{"formula": "Cs", "sg": "Im-3m", "xc": "PBE", "bulk modulus [GPa]": 2, "expt.": "bulk modulus 2 GPa (measurement temperature between 1 and 300 K)"}
{"formula": "IrCu", "sg": "P4/mmm", "xc": "PBEsol", "theoretical band gap [eV]": 0.00}
{"formula": "YInO3", "sg": "No. 155", "xc": "MACE-MPA-0+D3(BJ) (machine-learned potential)", "remark": "without LO-TO splitting", "top optical phonon [cm-1]": 571, "expt.": "YInO3 (P63cm): highest zone-centre phonon 611 cm⁻¹ (powder, 295 K, Raman)"}
{"formula": "In6PAs5", "sg": "No. 6", "case": "under +3% shear between [001] and [100]", "xc": "r2SCAN", "energy relative to the unstrained cell [meV/atom]": 1.983, "shear stress [GPa]": 0.757}